{"compound": "Y4ScGa3C4O4", "space_group": "Pm", "method": "DFT-r2SCAN", "volumetric mass density [g/cc]": 5.322, "nearest-neighbor distance averaged over all atoms [Å]": 2.104, "a-axis length [Å]": 6.026, "b [Å]": 3.497, "lattice parameter c [Å]": 10.90, "β angle of the conventional unit cell [deg]": 101.2}
{"compound": "NiRu2W", "space_group": "P4/mmm", "system": "Ni_W[0] center, supercell size: 32 atoms", "method": "r²SCAN+rVV10", "DOS within ~0.4 eV of EF [states/eV per atom]": 0.776}
{"compound": "AuNi4Sc", "space_group": "F-43m", "system": "Zn_Ni center, 6.25% Zn substitution", "method": "DFT-PBEsol", "DOS within ~0.4 eV of EF [states/eV per atom]": 1.013}
{"compound": "rock-salt BaO", "space_group": "Fm-3m", "method": "vdW-DF-C09", "directionally averaged hole effective mass (harmonic mean) [m0]": 0.967}
{"compound": "Ge8SSe3Te4", "space_group": "Pm", "system": "As_Te center (site 4 of 4), 1 of 8 replaced", "method": "DFT-HSE06", "computed largest gap near EF [eV]": 0.575, "computed gap between the highest occupied and lowest unoccupied levels [eV]": 0.000}
{"compound": "InSrGeH", "space_group": "P3m1", "method": "DFT-r2SCAN", "a-axis length [Å]": 4.434, "lattice parameter c [Å]": 5.152}
{"compound": "ordered Sn0.25Ge0.75(010) slab", "space_group": "Pmm2", "system": "hydrogen-terminated film, 13.7 Å thick", "method": "PET-OMat-S (machine-learned potential)", "surface energy γ relative to the bulk crystal and gas-phase H2 [J m-2]": 0.282}
{"compound": "hcp Hf", "space_group": "P63/mmc", "system": "(0001) surface, 15.0 Å film", "method": "PET-OMat-S (machine-learned potential)", "surface energy γ [J m-2]": 1.84}
{"compound": "Bi3Sb3Se2Te7", "space_group": "P3m1", "system": "Br substituting for Te (site 7 of 7), 1 in 21", "method": "rVV10", "computed gap between the highest occupied and lowest unoccupied levels [eV]": 0.000}
{"compound": "GdCuGa3", "space_group": "I4mm", "system": "(100) surface, 4.1 Å film", "method": "PBEsol+SOC", "remark": "doubtful", "DOS within ~0.2 eV of EF [states/eV per atom]": 0.556}
{"compound": "BeHgS2", "space_group": "R3m", "system": "(11-20) surface, 7.5 Å film", "method": "HSE12", "electron affinity (EA) [eV]": 3.66}
{"compound": "NbZnF6(11-20) slab", "space_group": "R-3", "system": "10.5 Å thin film", "method": "DFT (LDA)", "remark": "doubtful: the gap is so narrow that the bands may be crossed or inverted", "computed electronic band gap [eV]": 0.04}
{"compound": "MgPt2Zn2Ga2", "space_group": "R-3m", "system": "Al substituting for Pt, 1 in 8", "method": "r²SCAN+rVV10", "substitution energy [eV]": 2.14}
{"compound": "ZnTi(101) slab", "space_group": "P4/mmm", "system": "18.0 Å thin film", "method": "DFT-HSE06", "computed electronic band gap [eV]": 0.00}
{"compound": "PbLi2GeCl6", "space_group": "R3", "method": "DFT-PBEsol", "effective mass of electrons [m0]": 1.16}
{"compound": "Zn8Ta(100) slab", "space_group": "I4/mmm", "system": "4.1 Å thin film", "method": "DFT-HSE06", "remark": "doubtful: it includes the strain energy of another functional's geometry", "surface energy γ [J m-2]": 1.10}
{"compound": "RuY2LaCa", "space_group": "P4/mmm", "method": "EV93", "DOS within ~0.4 eV of EF [states/eV per atom]": 1.080}
{"compound": "chalcopyrite CdGeAs2", "method": "HSEsol", "computed largest gap near EF [eV]": 0.339, "computed gap between the highest occupied and lowest unoccupied levels [eV]": 0.339, "lab value": "band gap 0.53 eV (chalcopyrite, 298 K)"}
{"compound": "MgScPd6", "space_group": "P4/mmm", "system": "neutral Pd vacancy (next to 8 Pd and 4 Sc), 32-atom cell, from the pure elements", "method": "SevenNet-0 (machine-learned potential)", "formation energy [eV]": 1.64}
{"compound": "Cd7MgSSe7", "space_group": "P3m1", "method": "optPBE-vdW", "computed largest gap near EF [eV]": 0.701, "computed gap between the highest occupied and lowest unoccupied levels [eV]": 0.701}
{"compound": "ZnTa4C2P", "space_group": "P-6m2", "system": "In_Zn center, 1 of 4 replaced", "method": "PET-OMat-S (machine-learned potential)", "substitution energy [eV]": -0.20}
{"compound": "PdTi4S8", "space_group": "C2/m", "system": "Cl_S center (site 1 of 3), 1 of 16 replaced", "method": "GFN1-xTB (tight binding)", "remark": "doubtful: it relaxed to a cell whose proportions differ from the given one's by over 8%", "DOS within ~0.4 eV of EF [states/eV per atom]": 1.910}
{"compound": "corundum-type In2O3", "system": "Cu_In center, 6.25% Cu substitution", "method": "DD-RSH-CAM", "computed largest gap near EF [eV]": 3.974, "computed gap between the highest occupied and lowest unoccupied levels [eV]": 3.974, "net spin magnetic moment per cell [Bohr magnetons]": 2, "largest local spin magnetic moment μ_spin [Bohr magnetons]": 1.375, "lab value": "undoped In2O3 (corundum type, R-3c): band gap 3.0 eV (approximate)"}
{"compound": "ZnSnSSe", "space_group": "R3m", "system": "freestanding sheet, 3 layers thick", "method": "rSCAN", "computed min. direct gap [eV]": 1.445}
{"compound": "NiPdP(100) slab", "space_group": "P4/nmm", "system": "14.3 Å thin film", "method": "PBEsol+DMFT", "maximum long-time d-shell magnetic moment in the paramagnetic phase [Bohr magnetons]": 0.056, "max. d-shell μ_inst [Bohr magnetons]": 1.004, "quasiparticle mass enhancement factor m*/mb": 1.149}
{"compound": "In2Ca2SrGe(010) slab", "space_group": "Cmcm", "system": "17.5 Å thin film", "method": "rev-vdW-DF2", "remark": "doubtful: it includes the strain energy of another functional's geometry", "surface energy γ [J m-2]": 0.52}
{"compound": "RhIrMnHf(110) slab", "space_group": "F-43m", "system": "6.6 Å thin film", "method": "DFT (LDA)", "remark": "doubtful", "degree of spin polarisation around EF [%]": 24.46}
{"compound": "fcc Fe", "space_group": "Fm-3m", "system": "Cd_Fe center, 1 of 27 replaced", "method": "DFT-r2SCAN", "a-axis length [Å]": 3.677, "average distance from the dopant site to its 12 nearest neighbors [Å]": 2.630, "ΔV_atom/V_atom [%]": 1.972}
{"compound": "Hg2CdS2Se", "space_group": "Cmc21", "method": "PET-MAD-S 1.6 (machine-learned potential)", "polycrystalline shear modulus in the Voigt-Reuss-Hill approximation [GPa]": 14.10, "Young's modulus (Voigt–Reuss–Hill average) [GPa]": 38.84, "ν_VRH": 0.377, "polycrystalline longitudinal elastic wave velocity vl [km s⁻¹]": 3.257, "S-wave velocity of the polycrystalline material [km s⁻¹]": 1.448, "Debye temperature from elastic constants [K]": 162.1}
{"compound": "MgSbSe2Br", "system": "(110) surface slab, ~11 Å thick, indexed on the ordered crystal's axes", "method": "DFT-HSE06", "computed min. direct gap [eV]": 2.445}
{"compound": "Cu2Sb-type MnAlGe", "space_group": "P4/nmm", "system": "Pd substituting for Al, 1 in 8", "method": "PBEsol+DMFT", "maximum long-time d-shell magnetic moment in the paramagnetic phase [Bohr magnetons]": 1.905, "max. d-shell μ_inst [Bohr magnetons]": 2.565}
{"compound": "MoWS2Se2", "space_group": "P3m1", "method": "HSE06+D3(BJ)", "computed largest gap near EF [eV]": 1.347, "computed gap between the highest occupied and lowest unoccupied levels [eV]": 1.347, "lab value": "MoWS2Se2 (alloy, P63/mmc): optical gap 1.74 eV (nanostructure, UV-Vis absorbance)"}